First-principles data

orthorhombic CsScSe2O6 (Pnma, orthorhombic), using the r²SCAN-relaxed structure
functional: r²SCAN with spin-orbit coupling
calculated band gap: 4.8 eV
expt.: optical gap = 5.2 eV (298 K, UV-vis diffuse reflectance)

tetragonal bismuthyl chloride
functional: RPBE
remark: it relaxed far from the starting structure
lattice constant a: 3.936 Å
lattice constant c: 9.530 Å
expt.: a = 3.892, c = 7.376 Å (tetragonal, powder, XRD)

CsSmGeSe4 (P212121)
functional: vdW-DF3-opt2
lattice constant a: 6.697 Å
lattice constant b: 7.071 Å
lattice constant c: 18.218 Å
expt.: a = 6.707, b = 7.067, c = 18.334 Å (298 K, diffraction, on the paper's own axes)

jeppeite (K2Ti6O13) (C2/m)
functional: optB86b-vdW
calculated least direct gap: 2.97 eV
expt.: band gap = 3.5 eV (powder)

Ca2Mg5Si8O22(OH)2 (C2/m)
functional: HSE06
volume: 11 Å³/atom
expt.: volume = 11.03 Å³/atom (diffraction)

LaIr3 (R-3m)
functional: HSE06
volume: 18 Å³/atom

tetragonal CdTl4I6 (P4/mnc, tetragonal)
functional: r²SCAN0
calculated least direct gap: 3.69 eV
expt.: band gap = 2.8 eV

tetragonal Ti2Sm2O5S2 (I4/mmm, tetragonal)
functional: rev-vdW-DF2
lattice constant a: 3.818 Å
lattice constant c: 23.075 Å
expt.: a = 3.819, c = 22.964 Å (diffraction)